Calculated properties

When rhombohedral NaCO3 (R-3c, rhombohedral) is calculated with LAK (remark: doubtful: the average over energy may be far from the value at the Fermi level itself, and can even change the other way), the DOS near E_F (about ±0.2 eV) is 0.825 states/eV per atom.
When tetragonal Al2Co2Ti (I4/mmm, tetragonal) is calculated with SCAN+rVV10 (remark: doubtful: it relaxed to a cell whose proportions differ from the given one's by over 8%), the net magnetization is 0.79 μ_B/atom.
When cubic CdO (Pm-3m, cubic) is calculated with PET-OMAD-S (machine-learned potential), the volume per atom is 12.0 Å³/atom. In the lab, CdO (Fm-3m) shows a volume of 12.94 Å³/atom (diffraction).
When TaW3Mo3Al (R3) is calculated with PBEsol+DMFT, the theoretical band gap is 0.00 eV.
When rhombohedral HgLi4P2 (R-3m, rhombohedral) is calculated with evGW0@r²SCAN, the theoretical band gap is 1.41 eV.
We ran PBEsol on orthorhombic W3Nb (Immm, orthorhombic) (at p = 4 GPa) and found that its min. optical phonon freq. at Γ (imag. as negative) is 155.7 cm^-1.
When In4AlP4As (Imm2) is calculated with LDA, the electron effective mass is 0.05 m_0.
We ran rVV10 on rhombohedral Bi2Sr3Se4Te2 (R-3m, rhombohedral) (fixed Sr3Bi2S4Te2 cell) and found that its min. optical phonon freq. at Γ (imag. as negative) is 29.44 cm^-1.
We ran PBEsol on KBe4As3 (P4/mmm) (remark: without LO-TO splitting) and found that its highest optical phonon frequency at Γ is 556 cm^-1.
We ran BEEF-vdW on tetragonal NaLaOS (P4/nmm, tetragonal) and found that its volume per atom is 20.4 Å³/atom.
We ran OFR2 on trigonal In3Sb2 (P-3m1, trigonal) (remark: doubtful: it includes the strain energy of another functional's geometry) and found that its ΔH_f is -0.02 eV per atom.
When tetragonal Cu2STe (P-4m2, tetragonal) is calculated with SCAN, the volume per atom is 20.2 Å³/atom.
When tetragonal Sn2Ru (I4/mcm, tetragonal) ((110)-plane biaxial strain: +2%, cell clamped out of plane) is calculated with r²SCAN, the average nearest-neighbour interatomic distance is 2.817 Å, the shortest Sn nearest-neighbour distance is 2.807 Å and the largest Sn–ligand distance in the first coordination shell is 3.626 Å.
We ran PET-OMat-S (machine-learned potential) on cubic GaAu7 (Fm-3m, cubic) and found that its Voigt–Reuss–Hill shear modulus is 7.38 GPa, its Young's modulus (Voigt–Reuss–Hill average) is 21.70 GPa, its stiffness matrix element C11 is 127.8 GPa, its stiffness matrix element C12 is 121.3 GPa, its stiffness matrix element C44 is 12.57 GPa and its VRH Poisson's ratio is 0.471.
We ran r²SCAN on tetragonal CdNa2O2 (I4/mmm, tetragonal) and found that its volume per atom is 15.2 Å³/atom.
When L12 Pt3Sn (Pm-3m) (+1% biaxial strain in the (111) plane) is calculated with SCAN, the volume per atom is 15.9 Å³/atom. Experimentally, unstrained Pt3Sn (Pm-3m) has a volume of 16.00 Å³/atom (diffraction).
When BaCuAl6 (P4/mmm) is calculated with PET-OMAD-S (machine-learned potential), the stiffness matrix element C44 is 41.46 GPa, the VRH Poisson's ratio is 0.245, the polycrystalline longitudinal sound velocity is 5.474 km s⁻¹, the speed of sound (shear waves, polycrystal) is 3.180 km s⁻¹ and the elastic-constant Debye temperature T_D is 386.9 K.
When tetragonal Zn4AuCu3 (P4/mmm, tetragonal) is calculated with LDA+SOC, the DOS near E_F (about ±0.2 eV) is 0.253 states/eV per atom.
We ran PET-MAD-S 1.6 (machine-learned potential) on rhombohedral SnPb3S4 (R-3m, rhombohedral) (at p = 8 GPa) and found that its volume per atom is 23.4 Å³/atom.
When tetragonal AgZrHf2 (P4/mmm, tetragonal) (fixed Hf2NbAg cell) is calculated with r²SCAN-L, the DOS near E_F (about ±0.2 eV) is 1.113 states/eV per atom and the avg. Fermi velocity v_F is 3.542 10⁵ m/s.
We ran r²SCAN on Cr10MnCu (C2/m) (remark: doubtful) and found that its DOS near E_F (about ±0.4 eV) is 0.361 states/eV per atom, its spin polarisation in the vicinity of the Fermi level is -38.13 %, its maximum local spin moment is 3.308 μ_B and its excess enthalpy over a mechanical mixture of Cmmm Cr5Cu and Cmmm Cr5Mn is -152.2 meV atom⁻¹.
We ran r²SCAN on orthorhombic SnTaV2 (Cmcm, orthorhombic) (fixed Ti2TaSn cell) and found that its DOS near E_F (about ±0.2 eV) is 0.882 states/eV per atom.
When trigonal Zn2MgO3 (P3m1, trigonal) ((0001) biaxial strain, ε = +3%) is calculated with r²SCAN, the volume per atom is 12.3 Å³/atom.
When Sc4PdNi2Cu (R-3m) (+1.5% shear strain between [0001] and [1-100]) is calculated with r²SCAN+SOC, the DOS near E_F (about ±0.2 eV) is 0.622 states/eV per atom, the E_strained − E_unstrained is 0.570 meV atom⁻¹ and the tangential stress is 0.725 GPa.